Compound  Symmetry  Case  experiment  Functional  Result
InSe, doped with 10^17.45 cm⁻³ N, grown at 650 °C with anion share 0.8  -  -  -  Ours   (r2SCAN)  log10 hole carrier concentration (cm-3) 8.959; E_A − E_V 0.221 eV
Te in 2 µm of silicon, doped to 8e15 cm⁻³  -  -  -  VASP (PBE, one k-point)  first defect level relative to the VBM 0.506 eV; E_CBM − E(last level) 0.382 eV; log₁₀ J_d -17.1 A/cm²
ZrTe2Se  P21/m  -  -  r2SCAN+rVV10  net spin moment 0.00 Bohr magnetons per atom
NiFeP  P-62m  -  -  r2SCAN  heat of formation -0.42 eV atom⁻¹
Ag7CuPd2  Pm  -  -  r2SCAN  net spin moment 0.00 Bohr magnetons per atom
Ba(OH)2  Cm  -  Ba(OH)2 (P21/c): volume 12.65 Å³/atom (50 K, diffraction)  r2SCAN+rVV10  mean atomic volume 13.4 Å³ per atom
Nb3TeCl7  P3m1  -  -  r2SCAN+rVV10  mass density 3.98 g/cm³; energy above the convex hull of competing phases 14 meV per atom; E_coh 4.44 eV atom⁻¹
BiCuW2O8  C2/c  Nb on W's site  -  r2SCAN, against HSE06's band edges  defect acceptor level above the valence band edge 0.93 eV; trap depth of the deepest defect level, relative to the nearest band edge 0.93 eV
Co2Eu2SiN(001)  Immm  -  -  RPBE  DFT-RPBE adsorption energy E_ads of H -0.45 eV; DFT-RPBE adsorption energy E_ads of N 0.24 eV; RPBE adsorption energy difference E_ads(H) − E_ads(N) -0.69 eV
CdBiLiCl6  P312  -  -  r2SCAN+rVV10  heat of formation -1.47 eV atom⁻¹
rutile ZnF2  P42/mnm  -  -  r2SCAN+U, scaled to measurement  Mn²⁺ emission energy (r2SCAN+U) 2.11 eV
UAs2  P4/nmm  -  ordered moment 1.6 μB (for U, 4.2 K)  r2SCAN  largest local moment 1.91 μ_B; saturation magnetisation μ_0M_s 0.00 T; absolute value of the spin polarization at E_F 0.0 %; FM stabilisation energy against the most favourable competing order -27 meV per magnetic atom